| compound | space group | case | experiment | method | remark | result |
|---|---|---|---|---|---|---|
| RuPt₆Ni | P4/mmm | at the lattice parameters of RuIr₆Ni | - | PBEsol | doubtful | largest single-site spin moment (m_max) 0.354 μ_B |
| MgSiO₃ post-perovskite | Cmcm | at 3 gigapascals | MgSiO3 (Pbca) at ambient pressure: volume = 10.40 Å³/atom (diffraction) | rigid-ion Morse (force field) | - | cell volume per atom 8.6 Å3/atom |
| Cu₂ZnSnS₄ | Ama2 | - | Cu2ZnSnS4 (I-4): volume = 20.02 Å³/atom (293 K, diffraction) | PET-OMat-S (machine-learned potential) | - | cell volume per atom 20.5 Å3/atom |
| HfAgSi₂ | P4/nmm | - | - | r²SCAN | - | compression modulus 129 GPa |
| HfBi₂ | Pnma | - | - | LDA | doubtful: it includes the strain energy of another functional's geometry | ΔH_f -0.12 eV/atom |
| MnFe3Al4 | P4/mmm | - | - | MACE-MPA-0 (machine-learned potential) | - | wavenumber of the lowest-lying optical phonon at the Brillouin zone centre (negative if imaginary) 126.3 cm-1 |
| MgCdHg₂Se₄ | I4̄2m | (110) plane strained biaxially by +3% | - | SevenNet-0 (machine-learned potential) | - | energy difference ΔE with respect to the unstrained lattice 10.54 meV atom⁻¹; mean biaxial stress (tension positive) 1.912 GPa |
| SrAu₂SnSe₄ | I222 | - | - | revPBE0 | - | calculated E_gap 2.38 eV |
| Ba₂LaRuO₆ | R3̄ | +3% axial strain along [0001] at fixed cross-section | - | HSE06 | - | net magnetization 0.30 μ_B/atom |
| Na₂InH₅ | P4/mmm | - | - | PBEsol | - | average electron effective mass 0.37 mₑ |
| LaCoGe₃ | I4mm | (001) plane strained biaxially by +1% | - | PET-OMat-S (machine-learned potential) | - | energy difference ΔE with respect to the unstrained lattice 2.243 meV atom⁻¹; mean biaxial stress (tension positive) 1.792 GPa |
| CoNiCu9Al | P3m1 | - | - | PET-OMat-S (machine-learned potential) | - | cell volume per atom 11.8 Å3/atom |